DFT results

CrNb3S6 (P6322)
functional: r2SCAN meta-GGA
remark: metallic, and in good metals electrons carry most of the heat
B/G ratio: 1.25
longitudinal wave speed c_L: 6.15 km/s
transverse speed of sound: 3.83 km/s
average sound velocity: 4.22 km/s
θ_Debye: 482 K
κ_ph,min: 1.1 W m-1 K-1
expt.: Debye temperature 419 K (single crystal, calorimetric, low-temperature heat capacity)

SrLaNi4Si2 (P-6m2)
functional: r2SCAN meta-GGA
remark: metallic, and in good metals electrons carry most of the heat
B/G ratio: 2.39
longitudinal wave speed c_L: 5.00 km/s
transverse speed of sound: 2.59 km/s
average sound velocity: 2.90 km/s
θ_Debye: 330 K
κ_ph,min: 0.83 W m-1 K-1

Zr8Ru3Zn (P4/mmm)
functional: r2SCAN meta-GGA
remark: metallic, and in good metals electrons carry most of the heat
B/G ratio: 2.19
longitudinal wave speed c_L: 5.20 km/s
transverse speed of sound: 2.77 km/s
average sound velocity: 3.09 km/s
θ_Debye: 343 K
κ_ph,min: 0.83 W m-1 K-1

Ni4AlSi3 (R3)
functional: r2SCAN meta-GGA
remark: metallic, and in good metals electrons carry most of the heat
B/G ratio: 2.62
longitudinal wave speed c_L: 6.86 km/s
transverse speed of sound: 3.45 km/s
average sound velocity: 3.87 km/s
θ_Debye: 514 K
κ_ph,min: 1.5 W m-1 K-1